Ag, (0001)-oriented film, around 7 angstroms thick, outermost silver swapped out for palladium by DFT-PBE => work function 5.3 eV
CoNiGeSi3, (11-20)-oriented film, around 8 angstroms thick, outermost cobalt swapped out for iridium by DFT (LDA) => work function 5.0 eV
(10-10)-oriented TaN surface in P-62m, No. 189, 6.0-Å-thick slab by DFT (r2SCAN) => work function 3.5 eV [measured: TaN (phase not stated): work function = 4.3 eV (film, approximate, gate metal)]
(11-20)-oriented GeSnC2 surface in R3m, No. 160, 6.8-Å-thick slab by WC => work function 4.3 eV
(11-20)-oriented L11 PtPd surface, 9.6-Å-thick slab by DFT (LDA) => work function 5.4 eV
(110)-oriented CSi4 surface in C2/m, No. 12, 7.1-Å-thick slab by DFT (LDA) => work function 4.6 eV
(100)-oriented HfNbO4 surface in Pmmn, No. 59, 3.6-Å-thick slab by r2SCAN+SOC => work function 3.4 eV
Ru, (111)-oriented film, around 11 angstroms thick, outermost ruthenium swapped out for copper by DFT (r2SCAN) => work function 4.7 eV
ThCoSi3 in I4mm, (100) surface, 12.4 Å film by r2SCAN+rVV10 => work function 4.0 eV
(0001)-oriented CrSi2-type TaGe2 surface, 4.5-Å-thick slab by DFT-PBE => work function 4.5 eV
(10-10)-oriented LuY surface in R-3m, No. 166, 6.0-Å-thick slab by DFT-PBE => work function 2.9 eV
(001)-oriented CoNiAs2 surface in Pnnm, No. 58, 3.6-Å-thick slab by DFT-PBE => work function 4.8 eV
(100)-oriented MnP-type PtGe surface in Pnma, No. 62, 11.4-Å-thick slab by DFT (r2SCAN) => work function 4.9 eV
Nb2W2MoS10, Sb substituting for S (site 4 of 5) in a sheet, 1 in 20 by DFT-PBEsol (remark: doubtful) => work function 5.6 eV
Au3CuSn4 in C2/m, (100) surface, 16.1 Å film by DFT-PBEsol => work function 4.6 eV
HfSnSe2Te2 in Pm, sheet, 1 layer by r2SCAN+D3(BJ) (remark: doubtful) => work function 5.5 eV
(11-20)-oriented TiAs surface in P63/mmc, No. 194, 3.6-Å-thick slab by DFT-PBE => work function 4.8 eV
PdS2 in Pbca, (010) surface, 8.4 Å film by DFT (LDA) => work function 5.2 eV
LiAg, (110)-oriented film, around 11 angstroms thick, outermost lithium swapped out for zinc by DFT (r2SCAN) => work function 4.3 eV
(001)-oriented FeSi-type MnSi surface, 4.5-Å-thick slab by RPBE => work function 4.1 eV
(110)-oriented beta1-NiZn surface, 7.5-Å-thick slab by DFT (LDA) => work function 4.3 eV
VO2(R), (001) facet, 7.1-Å-thick slab by DFT-PBE => work function 4.8 eV [measured: VO2 (P21/c): work function = 4.81 eV]
(10-10)-oriented MgAl surface in R-3m, No. 166, 6.2-Å-thick slab by DFT (LDA) => work function 3.7 eV
(110)-oriented NbP surface in I41md, No. 109, 4.7-Å-thick slab by DFT-PBE => work function 4.5 eV
millerite (NiS) in R3m, (11-20) surface, 4.7 Å film by DFT (r2SCAN) => work function 5.2 eV
(11-20)-oriented hexagonal close-packed Y surface, 7.2-Å-thick slab by DFT-PBEsol => work function 3.0 eV [measured: Y (P63/mmc): work function = 3.1 eV (photoelectric measurement)]
(110)-oriented FeCoNi2 surface in Pmm2, No. 25, 4.1-Å-thick slab by DFT-PBE => work function 4.9 eV
(110)-oriented V2N surface in I41/amd, No. 141, 4.2-Å-thick slab by WC => work function 3.7 eV
Ni3Fe, (111)-oriented film, around 8 Å in thickness by revPBE => work function 4.6 eV
Sc2In in P63/mmc, (11-20) surface, 5.1 Å film by DFT-PBE => work function 3.6 eV
(11-20)-oriented Si5CGe4 surface in R3m, No. 160, 5.6-Å-thick slab by DFT-PBEsol => work function 4.7 eV
(10-10)-oriented HfN surface in P63/mmc, No. 194, 5.5-Å-thick slab by DFT-PBE (remark: doubtful) => work function 3.9 eV [measured: HfN (Fm-3m): work function = 3.7 eV]